1. Na2Nb2Se3S [P3m1], neutral S monovacancy, 32 atoms/cell: HSE06 hybrid DFT calculated largest gap near E_F 0.793 eV, calculated gap between the highest occupied and lowest unoccupied levels 0.793 eV
2. MgZn7S7Te [P1], Bi on the Zn site (site 3 of 7), 1 out of 14: HSE06 hybrid DFT calculated largest gap near E_F 1.506 eV, calculated gap between the highest occupied and lowest unoccupied levels 0.000 eV
3. perovskite LaZrNO2, C on the N site, 1 out of 8: HSE06 hybrid DFT (remark: doubtful: the run may have ended in a false, metastable or unconverged electronic or spin state) calculated largest gap near E_F 1.617 eV, calculated gap between the highest occupied and lowest unoccupied levels 0.000 eV, net spin magnetization integrated over the cell 0.000 Bohr magnetons, max. atomic spin moment m_s 0.000 Bohr magnetons; vs observed: undoped LaZrNO2 (Pnma): band gap 2.8 eV
4. strontium lead titanium oxide SrPbTi2O6 [C2/m], neutral Ti monovacancy (site 2 of 2), 40 atoms/cell: HSE06 hybrid DFT calculated largest gap near E_F 2.630 eV, calculated gap between the highest occupied and lowest unoccupied levels 2.630 eV; vs observed: Pb0.5Sr0.5TiO3 (alloy): optical gap 3.55 eV (film)
5. Hg2TeBr3 [P21/c], neutral Hg vacancy (4-fold site), 24-atom cell: PBE0 calculated largest gap near E_F 2.777 eV, calculated gap between the highest occupied and lowest unoccupied levels 2.777 eV; vs observed: undoped Hg2TeBr3 (P21/c): band gap 2.03 eV (optical absorption edge)
6. magnesium hafnium tin oxide Mg4HfSnO8 [F-43m], neutral Mg monovacancy, 28 atoms/cell: TASK calculated largest gap near E_F 3.382 eV, calculated gap between the highest occupied and lowest unoccupied levels 0.410 eV
7. Ag2SnGeBr6 [R3], I substituting for Br (site 1 of 2), 1 in 18: M06-2X calculated largest gap near E_F 5.760 eV, calculated gap between the highest occupied and lowest unoccupied levels 5.760 eV
8. ZrPtS3Te [P3m1]: GW (G₀W₀@r2SCAN) (remark: doubtful) calculated largest gap near E_F 0.720 eV, calculated gap between the highest occupied and lowest unoccupied levels 0.720 eV
9. In2AlBP4 [Amm2], Zn on the Al site, 1 out of 4: DFT (PBEsol) calculated largest gap near E_F 0.229 eV, calculated gap between the highest occupied and lowest unoccupied levels 0.000 eV
10. palladium pyrophosphate [C2/c]: HSE06 hybrid DFT calculated largest gap near E_F 2.901 eV, calculated gap between the highest occupied and lowest unoccupied levels 2.901 eV
11. strontium dialuminate [C2/c]: HSE06 hybrid DFT calculated largest gap near E_F 5.545 eV, calculated gap between the highest occupied and lowest unoccupied levels 5.545 eV; vs observed: SrAl4O7 (C2/c): optical gap 5.11 eV (powder, doped with 15% Dy3+, combustion synthesis, UV absorption)
12. Cs2TiBr5I [I4mm], neutral Ti vacancy, 36-atom cell: GW (G₀W₀@r2SCAN) calculated largest gap near E_F 3.067 eV, calculated gap between the highest occupied and lowest unoccupied levels 3.067 eV
13. magnesium silicide [Fm-3m], Zr on the Mg site, doped with 6.25% zirconium: HSE06 hybrid DFT (remark: doubtful: the moment doesn't fit the electron count, so bands are partly filled on this k-mesh) calculated largest gap near E_F 0.505 eV, calculated gap between the highest occupied and lowest unoccupied levels 0.000 eV, net spin magnetization integrated over the cell 0.750 Bohr magnetons, max. atomic spin moment m_s 0.315 Bohr magnetons; vs observed: undoped Mg2Si (antifluorite, Fm-3m): band gap 0.77 eV (0 K)
14. delafossite silver aluminum oxide [R-3m], Nb on the Al site, 1 out of 13: B1WC calculated largest gap near E_F 1.773 eV, calculated gap between the highest occupied and lowest unoccupied levels 0.469 eV; vs observed: undoped AgAlO2 (3-layer polytype, R-3m): band gap 3.2 eV (powder, diffuse reflectance)
15. monoclinic trisodium hexafluoroaluminate, Ge on the Al site, 1 out of 4: DD-r2SCANH calculated largest gap near E_F 6.639 eV, calculated gap between the highest occupied and lowest unoccupied levels 5.292 eV, net spin magnetization integrated over the cell 1 Bohr magnetons, max. atomic spin moment m_s 0.337 Bohr magnetons
16. yttrium orthovanadate [I4_1/amd]: DD-PBE0 calculated largest gap near E_F 5.044 eV, calculated gap between the highest occupied and lowest unoccupied levels 5.044 eV; vs observed: band gap 3.5 eV
17. 2H-copper(I) aluminate [P6_3/mmc], Ru on the Al site, doped with 5.56% ruthenium: PBE0-1/3 (remark: doubtful) calculated largest gap near E_F 4.027 eV
18. iron antimonide FeSb4 [C222_1], neutral Fe self-interstitial, 30 atoms/cell: HSE06 hybrid DFT calculated largest gap near E_F 0.590 eV, calculated gap between the highest occupied and lowest unoccupied levels 0.590 eV
19. beta-iron disilicide, Cd on the Si site (site 2 of 2), doped with 3.12% cadmium: DFT (PBEsol) (remark: doubtful: the moment doesn't fit the electron count, so bands are partly filled on this k-mesh) calculated largest gap near E_F 0.486 eV, calculated gap between the highest occupied and lowest unoccupied levels 0.000 eV; vs observed: undoped FeSi2 (beta (orthorhombic), Cmce): band gap 0.81 eV (single crystal, 4 K, optical transmission)
20. cadmium mercury zinc sulfide Cd2HgZn2S5 [Cm], neutral Hg on the Zn site (site 2 of 2), 30 atoms/cell: vdW-DF3-opt1 calculated largest gap near E_F 0.634 eV, calculated gap between the highest occupied and lowest unoccupied levels 0.634 eV
21. Cu2InAlS3Se [P1], Mn substituting for Cu (site 1 of 2), 1 in 8: DD-RSH-CAM (remark: doubtful: the moment doesn't fit the electron count, so bands are partly filled on this k-mesh) calculated largest gap near E_F 1.856 eV, calculated gap between the highest occupied and lowest unoccupied levels 0.000 eV, net spin magnetization integrated over the cell 4.75 Bohr magnetons, max. atomic spin moment m_s 4.508 Bohr magnetons
22. Al8P5Sb3 [Amm2], neutral Sb monovacancy (site 1 of 2), 32 atoms/cell: HSE06 hybrid DFT calculated largest gap near E_F 0.438 eV, calculated gap between the highest occupied and lowest unoccupied levels 0.438 eV, net spin magnetization integrated over the cell 1 Bohr magnetons, max. atomic spin moment m_s 0.094 Bohr magnetons
23. yttrium rhodium hydride YRhH6 [R-3m], La on the Y site, 1 out of 8: TASK calculated largest gap near E_F 1.987 eV, calculated gap between the highest occupied and lowest unoccupied levels 1.987 eV
24. strontium copper indium sulfide SrCuInS3 [Cmcm]: r2SCAN meta-GGA calculated largest gap near E_F 0.978 eV, calculated gap between the highest occupied and lowest unoccupied levels 0.978 eV
25. chalcopyrite cadmium silicon arsenide, Sn on the Cd site, 1 out of 8: HSE06 hybrid DFT calculated largest gap near E_F 0.336 eV, calculated gap between the highest occupied and lowest unoccupied levels 0.000 eV, max. atomic spin moment m_s 0.000 Bohr magnetons; vs observed: undoped CdSiAs2 (chalcopyrite, I-42d): band gap 1.6 eV (298 K)
26. InSiTe3 [P-31m], Sr on the In site, doped with 25% strontium: SCAN calculated largest gap near E_F 0.713 eV, calculated gap between the highest occupied and lowest unoccupied levels 0.000 eV
27. AgHg2TlS4 [I-42m]: r2SCAN0 (remark: doubtful) calculated largest gap near E_F 1.190 eV, calculated gap between the highest occupied and lowest unoccupied levels 1.190 eV
28. rubidium telluride RbTe [Pbam], neutral Te self-interstitial, 32 atoms/cell: HSE06 hybrid DFT calculated largest gap near E_F 1.691 eV, calculated gap between the highest occupied and lowest unoccupied levels 1.691 eV
29. anticotunnite lithia: LDA+U calculated largest gap near E_F 5.786 eV, calculated gap between the highest occupied and lowest unoccupied levels 5.786 eV; vs observed: Li2O (Fm-3m): band gap 8.0 eV
30. rubidium cobalt nickel sulfide Rb2Co2NiS4 [Fmmm], neutral Co monovacancy, 36 atoms/cell: r2SCAN meta-GGA calculated largest gap near E_F 0.261 eV, calculated gap between the highest occupied and lowest unoccupied levels 0.107 eV
31. Ga7P3As4 [R3m], neutral Ga monovacancy (site 5 of 7), 42 atoms/cell: r2SCAN meta-GGA (remark: doubtful: the moment doesn't fit the electron count, so bands are partly filled on this k-mesh) calculated largest gap near E_F 0.678 eV, calculated gap between the highest occupied and lowest unoccupied levels 0.000 eV
32. zinc-blende AlAs [F-43m], Bi substituting for As, 12.5% Bi: revPBE0 calculated largest gap near E_F 2.086 eV, calculated gap between the highest occupied and lowest unoccupied levels 2.086 eV; vs observed: undoped AlAs (F-43m): band gap 2.16 eV (298 K)